{"compound": "tetragonal Cu4Se", "space_group": "P-42_1c", "method": "GGA-PBEsol", "volume [Å³/atom]": 14.0}
{"compound": "orthorhombic Zr8Pt4Zn3Hg", "space_group": "Immm", "method": "GGA-PBEsol", "volume [Å³/atom]": 18.1}
{"compound": "Al2W2O7", "space_group": "C2/m", "system": "at 5 GPa", "method": "HSE03", "remark": "doubtful: it relaxed to a cell whose proportions differ from the given one's by over 8%", "volume [Å³/atom]": 10.4}
{"compound": "Hf4Se7Te", "space_group": "P3m1", "system": "-1.5% biaxial strain in the (0001) plane", "method": "rVV10", "volume [Å³/atom]": 25.9}
{"compound": "MgY2", "space_group": "I4/mmm", "method": "r²SCAN", "volume [Å³/atom]": 29.7}
{"compound": "triclinic C10H18Br2N4Te2Sn", "space_group": "P-1", "method": "r2SCAN+D3(BJ)", "volume [Å³/atom]": 12.2}
{"compound": "monoclinic Cs2SiS3", "space_group": "C2/m", "system": "under uniaxial strain of +2% in the [100] direction", "method": "PET-OMat-S (machine-learned potential)", "volume [Å³/atom]": 35.5}
{"compound": "orthorhombic Ta2Ir5Fe", "space_group": "Amm2", "method": "GGA-PBEsol", "volume [Å³/atom]": 14.3}
{"compound": "tetragonal Hg2Pb2SnSe5", "space_group": "I4/mmm", "system": "at 4 gigapascals", "method": "PET-OMAD-S (machine-learned potential)", "volume [Å³/atom]": 24.1}
{"compound": "rhombohedral ordered PbS0.5Te0.5", "space_group": "R-3m", "system": "R-3m chemical order, 25% hetero-pairs", "method": "GGA-PBEsol", "volume [Å³/atom]": 29.3}
{"compound": "Mg3Pd3P4", "space_group": "P-43m", "method": "GGA-PBEsol", "volume [Å³/atom]": 18.6}
{"compound": "MoNbS4", "space_group": "Pmma", "method": "GFN1-xTB (tight binding)", "volume [Å³/atom]": 16.9}
{"compound": "alpha-TiAu", "system": "+1.5% isotropic strain within the (110) plane", "method": "PET-OMAD-S (machine-learned potential)", "volume [Å³/atom]": 16.7, "experiment": "unstrained TiAu (Pm-3m): volume 17.23 Å³/atom (diffraction)"}
{"compound": "orthorhombic IrSeBr", "space_group": "Pmmn", "system": "at 1 gigapascals", "method": "r2SCAN+rVV10", "volume [Å³/atom]": 22.6}
{"compound": "monoclinic ordered In0.6Al0.4N", "space_group": "C2/m", "method": "GGA-PBEsol", "volume [Å³/atom]": 10.9}
{"compound": "trigonal W2Si", "space_group": "P-31m", "system": "+2% isotropic strain within the (0001) plane", "method": "GGA-PBEsol", "volume [Å³/atom]": 17.6}
{"compound": "cubic inverse perovskite Sr3SiO", "method": "MACE-MPA-0 (machine-learned potential)", "volume [Å³/atom]": 25.7, "experiment": "Sr3SiO (Pnma): volume 25.54 Å³/atom (diffraction)"}
{"compound": "Ti3Nb3Pt2", "space_group": "Pmm2", "method": "PET-OMat-S (machine-learned potential)", "volume [Å³/atom]": 16.8}
{"compound": "tetragonal BaCo2As2", "space_group": "I4/mmm", "method": "CHGNet 0.3.0 (machine-learned potential)", "volume [Å³/atom]": 19.9}
{"compound": "monoclinic Bi6Se4S2Te3", "space_group": "C2/m", "method": "rev-vdW-DF2", "volume [Å³/atom]": 30.3}
{"compound": "tetragonal NiIr7", "space_group": "I4/mmm", "method": "GGA-PBEsol", "volume [Å³/atom]": 13.7}
{"compound": "Ag3Ru4", "space_group": "R-3m", "method": "GGA-PBEsol", "volume [Å³/atom]": 14.8}
{"compound": "triclinic TeS", "space_group": "P1", "system": "at 1 gigapascals", "method": "GGA-PBEsol", "volume [Å³/atom]": 24.9}
{"compound": "Ca3La6BC2Ge3", "space_group": "C2/m", "method": "r²SCAN", "volume [Å³/atom]": 26.6}
{"compound": "orthorhombic ZrW2C2", "space_group": "Immm", "method": "AM05", "volume [Å³/atom]": 13.1}
{"compound": "trigonal ordered MoS0.5Se1.5", "space_group": "P3m1", "method": "rev-vdW-DF2", "volume [Å³/atom]": 19.8}
{"compound": "orthorhombic Ag7Mg", "space_group": "Fmmm", "method": "LDA", "volume [Å³/atom]": 16.1}
{"compound": "tetragonal GeTiO3", "space_group": "P4mm", "system": "at 8 gigapascals", "method": "SevenNet-l3i5 (machine-learned potential)", "volume [Å³/atom]": 11.8}
{"compound": "Cu2Al9", "space_group": "P21/c", "method": "r²SCAN", "volume [Å³/atom]": 15.5}
{"compound": "orthorhombic Cs3NbO4", "space_group": "Imm2", "system": "-1.5% isotropic strain within the (001) plane", "method": "GGA-PBEsol", "volume [Å³/atom]": 24.9}
{"compound": "orthorhombic KBa2BiO5", "space_group": "Immm", "system": "-1.5% isotropic strain within the (010) plane", "method": "MACE-MPA-0 (machine-learned potential)", "volume [Å³/atom]": 19.5}
{"compound": "GeAs2Te4", "space_group": "R-3m", "system": "R-3m order with 20% unlike pairs", "method": "rev-vdW-DF2", "volume [Å³/atom]": 28.1}